Simulation summary

We ran r²SCAN on KZnN (space group P-6m2) and found that its net magnetic moment μ is 0.0 μ_B/atom.

When MoSmTe5 (space group P-1, no. 2) is calculated with a learned potential, on a structure that the potential relaxed and DFT didn't, the volume after relaxation with a machine-learning interatomic potential instead of DFT is 28.23 Å3/atom, the formation energy from a machine-learning potential on its own relaxed structure without DFT relaxation is -0.740 eV/atom and the MLIP energy above competing phases (MLIP-relaxed structure, no DFT relaxation) is 44 meV per atom.

We ran HSE on SrAg2SiS4 (space group I222, no. 23) and found that its calculated smallest direct gap is 2.08 eV.

Measurements on CuBr (F-43m) find a volume of 23.03 Å³/atom (diffraction). We ran rev-vdW-DF2 on CuBr (space group I4/m, no. 87) and found that its V/N is 28 Å3/atom.

When LuPmO3 (space group Cm, no. 8) is calculated with HSE (remark: 4f levels left out), the calculated smallest direct gap is 5.15 eV.

We ran PBEsol against the same mixture on Nb3KO8 (space group Cmcm, no. 63) (compare: mixture) and found that its PBEsol decomposition energy ΔE_decomp (compound minus competing-phase mixture) is 5 meV per atom.

When aragonite (CaCO3) is calculated with HSE, the calculated band-gap energy is 6.2 eV.

We ran r²SCAN on Mg2Sc2Li3B2 (space group P-6m2, no. 187) and found that its bulk modulus B0 is 41 GPa.

When AgLi2F4 (space group Aea2, no. 41) is calculated with r²SCAN, the ρ_calc is 3.69 g/cm³, the energy above the lowest-energy combination of other phases is 64 meV per atom and the E_coh per atom is 3.68 eV/atom.

When rhombohedral CoZrF6 (space group R-3) is calculated with r²SCAN, the maximum magnetic moment on an individual atom is 2.63 Bohr magnetons and the spontaneous magnetization is 0.29 T.

We ran DD-r²SCANH with spin-orbit coupling on Sr4Ba3O7 (space group Immm, no. 71) and found that its Eg^dir − Eg (DD-r2SCANH) is 0.00 eV.

We ran r²SCAN on Rb2MnS6 (space group R-3) and found that its ρ_calc is 3.35 g/cm³, its energy above the lowest-energy combination of other phases is 51 meV per atom and its E_coh per atom is 3.27 eV/atom.

When EuRhSi3 (space group I4mm) is calculated with r²SCAN, the V/N is 17 Å3/atom.

When Cs2Cd3Se4 (space group Ibam) is calculated with HSE, the calculated smallest direct gap is 2.59 eV.

When ScMnF6 (space group C2/c, no. 15) is calculated with r²SCAN+U (remark: the magnetic order is undecided), the net magnetic moment μ is 0.5 μ_B/atom.

When Li3Ag2FeCl8 (space group C2/m) is calculated with r²SCAN+U, the formation energy from the elements is -1.3 eV/atom.